Simulation summary

* yttrium pyrogermanate (space group C2/m), +2% isotropic strain within the (001) plane: GGA-PBEsol elastic strain energy 5.655 meV atom⁻¹, average in-plane stress (σxx + σyy)/2 (tensile > 0) 3.340 GPa
* As1 Mg1 Se3 (space group R3̄): mBEEF me* 0.64 m_0
* CdSn2Te2Se (space group C2): GGA-PBEsol formation energy -0.32 eV/atom
* Mn1 Pt2 Sc1 (space group I4/mmm): HSE06 hybrid DFT calculated band gap Eg 0.00 eV
* Cd1 Sc1 Y1 (space group I4mm): GGA-PBEsol average volume per atom 24.6 Å³/atom
* Nb2PbC (space group P63/mmc), on the lattice of Nb2GaC: HSE06 hybrid DFT lowest ω_opt(Γ) (< 0 if imaginary) 67.48 cm-1
* Ga1 In1 P2 (space group P3m1), at a pressure of 0.5 GPa: r2SCAN meta-GGA calculated band gap Eg 1.06 eV [expt.: Ga1 In1 P2 (phase not stated) at ambient pressure: band gap = 1.8 eV]
* Fe2 Ga1 V1 (space group Fm3̄m): GGA-PBEsol (remark: without LO-TO splitting) maximum zone-center phonon frequency (no LO-TO splitting) 306 cm-1
* Li2AuBr (space group Fm-3m): PET-MAD-S 1.6 (machine-learned potential) (remark: without LO-TO splitting) maximum zone-center phonon frequency (no LO-TO splitting) 200 cm-1
* tetragonal strontium dicarbide (space group I4/mmm): HSE06+BSE EB of the lowest-lying direct exciton 0.758 eV, RI at 589 nm (incl. excitons) 2.021
* Hg1 Mg2 Te8 Zn5 (space group P3m1): r2SCAN+rVV10 harmonic average of the effective mass of holes over crystal directions 0.300 m_0
* Br1 Cs1 O4 (space group I4₁/amd): DFT-LDA average volume per atom 17.3 Å³/atom [expt.: volume = 20.42 Å³/atom (diffraction)]
* Mo2 Nb1 Ta3 W6 (space group Immm): r2SCAN meta-GGA density of states within about 0.4 eV of the Fermi energy 0.474 states/eV per atom
* S5 Se1 Zn6 (space group P31m): HSE12 calculated band gap Eg 3.63 eV
* Hg1 I4 In2 Sn1 (space group C2/m): GGA-PBEsol formation energy -0.54 eV/atom
* Tl2PBi (space group I-42d), on the lattice of In2PBi: r2SCAN meta-GGA mean nearest-neighbour (NN) spacing 2.663 angstrom, mean bond length between the Tl site and its 4 nearest neighbours 2.742 angstrom